Calculated properties

* Au2LiNa (P4/mmm, No. 123), external pressure of 2 GPa: MACE-MPA-0 (machine-learned potential) (remark: doubtful: it relaxed to a cell whose proportions differ from the given one's by over 8%) average volume per atom 17.5 Å3/atom
* N2NbSY (P-6m2, No. 187), uniaxial strain ∥ [0001]: +1%: PBEsol cell length a 3.632 Å, c lattice constant 12.78 Å, density 5.503 g/cm3, average nearest-neighbor distance ⟨d_NN⟩ 2.188 Å, shortest bond length from S to its first coordination sphere 2.785 Å, longest S–X distance (X = first-shell neighbor) 2.903 Å
* CdSeTeZn (I-4m2, No. 119): WC (remark: doubtful: it includes the strain energy of another functional's geometry) heat of formation -0.44 eV/atom
* Ru2GeSi (P4/mmm): PBE cell length a 4.225 Å, c lattice constant 2.987 Å, density 9.432 g/cm3, average nearest-neighbor distance ⟨d_NN⟩ 2.587 Å
* Pb3Zr (I4/mmm, No. 139): PBEsol lowest zone-centre optic mode frequency (negative when imaginary) 46.13 1/cm
* L12-ordered Fe3Pt, external pressure of 6 GPa: r2SCAN computed bandgap 0.00 eV
* Ru6PtNiSi4 (Pm): PET-OMat-S (machine-learned potential) isotropic shear modulus μ (Hill approximation) 90.24 GPa, isotropic Young's modulus in the Voigt–Reuss–Hill (VRH) scheme 240.2 GPa
* GaAl2PAs2 (Cm), -2.25% biaxial strain in the (001) plane: PBE average volume per atom 22.0 Å3/atom
* rocksalt ClLi (Fm-3m, No. 225): PBEsol mean electronic dielectric constant ε_∞ 3.069, orientationally averaged refractive index in the long-wavelength limit 1.752, signed birefringence (n_ε − n_ω) 0.000; vs expt.: electronic permittivity 2.7 (rocksalt, long-wavelength electronic), refractive index 1.662 (NaCl type, at 589 nm, 291 K)
* B3N8V3 (P-6, No. 174), uniaxial strain ∥ [1-100]: -1.5%: PBEsol average volume per atom 9.5 Å3/atom
* Al6AsP5 (P-4m2, No. 115), external pressure of 3 GPa: PBEsol relative volume variation -3.265 %
* AlPd (R-3m, No. 166): PBEsol Debye temperature (elastic) 378.1 K
* CGeSi14 (P3m1, No. 156), uniaxial strain ∥ [11-20]: -0.8%: PET-OMat-S (machine-learned potential) E(ε) − E(0) 0.628 meV/atom, uniaxial tensile stress (negative in compression) -1.230 GPa
* BrCaCl (P2/m, No. 10), biaxially strained by +2.4% in the (001) plane, cell otherwise fixed: PBE+D3(BJ) hole effective mass (harmonic mean over directions) 2.132 m0
* GaMgO4Sc (R3m, No. 160): MACE-MPA-0 (machine-learned potential) elastic modulus C44 68.97 GPa, polycrystalline Poisson's ratio ν (Hill average) 0.318, longitudinal sound speed in the polycrystalline material 7.571 km/s, transverse sound velocity v_t of the polycrystalline aggregate 3.911 km/s, Debye temperature (elastic) 575.8 K
* Ag3Cl5Cu2 (C2/m, No. 12): r2SCAN computed smallest direct gap 1.039 eV
* Sr2ZrRuO6 (Amm2), at 2 GPa: PBE net spin moment 0.16 μB/atom
* AgBiSCl2 (Cmcm): r2SCAN+D3(BJ) heat of formation -0.80 eV/atom
* InGa3Al2Sb6 (Cm), -2.4% uniaxial strain along [010]: PBE computed bandgap 0.27 eV
* Ba2O9SrTi3 (Pm, No. 6), ε_biax = +0.8% in the (001) plane: PBE (remark: doubtful) hole effective mass (harmonic mean over directions) 1.264 m0
* Re3N (P-6m2), +2% biaxial strain in the (11-20) plane: PBEsol E(ε) − E(0) 24.48 meV/atom, mean in-plane normal stress in the tension-positive convention 15.91 GPa
* VTi2C2N (P-3m1): PBEsol average volume per atom 9.3 Å3/atom
* Cd3Pd (Pm-3m, No. 221): LDA (remark: doubtful) electronic DOS in a window of about ±0.2 eV centered on the Fermi energy 0.298 states/eV per atom
* AsC2ClCo4 (P-6m2, No. 187): PET-OMat-S (machine-learned potential) heat of formation 0.13 eV/atom
* HfO6Sc2Sn (R-3, No. 148), external pressure of 3 GPa: PBEsol average volume per atom 13.6 Å3/atom
* CuO2Zn (P3m1, No. 156): SevenNet-0 (machine-learned potential) lowest zone-centre optic mode frequency (negative when imaginary) 68.77 1/cm
* MgO3Zn2 (P3m1, No. 156), ε_biax = +0.75% in the (0001) plane: PBEsol average volume per atom 11.9 Å3/atom
* Ga2AlAs3 (Imm2), +1% biaxial strain in the (001) plane: PBE0@PBE computed bandgap 2.16 eV
* Co6Nb7 mu phase: RPBE average volume per atom 14.7 Å3/atom
* WMo3S4Se4 (P3m1), +2% biaxial strain in the (0001) plane, other dimensions held: optB88-vdW computed smallest direct gap 0.647 eV
* RuAl2 (P-3m1): LDA computed bandgap 0.00 eV; vs expt.: RuAl2 (Fddd): band gap 0.3 eV (polycrystal, 95% dense, Arrhenius fit of resistivity above 500 K)
* Ag3AuIn4 (P3m1, No. 156), uniaxial ε_[0001] = +2.4%, ε_⊥ = 0: RPBE electronic DOS in a window of about ±0.2 eV centered on the Fermi energy 0.307 states/eV per atom